## AgNiHfF$_{7}$ in Cmcm
PBE+U results
largest atomic spin magnetic moment: 1.860 μB

## CaPbO$_{2}$ in Pmma
GGA-PBEsol results
average volume per atom: 15.9 Å^3/atom

## dihafnium sulfide (Hf$_{2}$S) in P6$_{3}$/mmc, under biaxial strain of +1% in the (11$\bar{2}$0) plane
AM05 results
DOS near E$_{F}$ (about ±0.2 eV): 0.476 states/eV per atom

## tantalum (Ta) in Fm$\bar{3}$m
GGA-PBEsol results
remark: doubtful: the cell is unstable against strain in DFT
elastic constant C$_{11}$: 102.3 GPa
elastic constant C$_{12}$: 253.9 GPa
elastic constant C$_{44}$: 51.98 GPa

## IrCu2Ti in F-43m
GGA-PBEsol results
DOS near E$_{F}$ (about ±0.2 eV): 0.637 states/eV per atom
average Fermi velocity: 3.932 10⁵ m/s

## ScTaInC in P3m1, 17% unlike-species pairs, P3m1 ordering
SevenNet-l3i5 (machine-learned potential) results
ΔH$_{f}$: -0.54 eV per atom

## TiPtSi$_{2}$ in Pmmm
PET-OMat-S (machine-learned potential) results
remark: doubtful: it relaxed to a cell whose proportions differ from the given one's by over 8%
G$_{Hill}$: 25.76 GPa
E$_{VRH}$: 73.13 GPa
ν$_{VRH}$: 0.419
polycrystalline longitudinal sound velocity: 4.628 km/s
polycrystalline shear wave velocity: 1.725 km/s
Θ$_{D}$ (elastic): 239.9 K

## ordered Ge$_{0.375}$Si$_{0.625}$ in Cm, under biaxial strain of +3% in the (100) plane
PET-OMat-S (machine-learned potential) results
average volume per atom: 23.5 Å^3/atom

## ordered CoGe$_{0.5}$Si$_{0.5}$ in P2$_{1}$, under biaxial strain of +1% in the (001) plane
GGA-PBE results
calculated VBM–CBM gap: 0.00 eV

## B2 NbRu
GGA-PBE results
average volume per atom: 16.1 Å^3/atom
experiment: volume = 16.14 Å³/atom (diffraction)

## PbMg$_{4}$Se$_{5}$ in Imm2
vdW-DF2 results
remark: doubtful: it includes the strain energy of another functional's geometry
ΔH$_{f}$: -1.21 eV per atom

## TaNbO$_{5}$ in C2/m, at 3 GPa
GGA-PBEsol results
lattice parameter a: 7.635 Å
unit-cell edge length b: 7.683 Å
c-axis lattice parameter: 6.776 Å
D$_{calc}$: 6.183 g/cc
average nearest-neighbor distance: 1.916 Å
shortest center-to-vertex distance in the O coordination polyhedron: 1.880 Å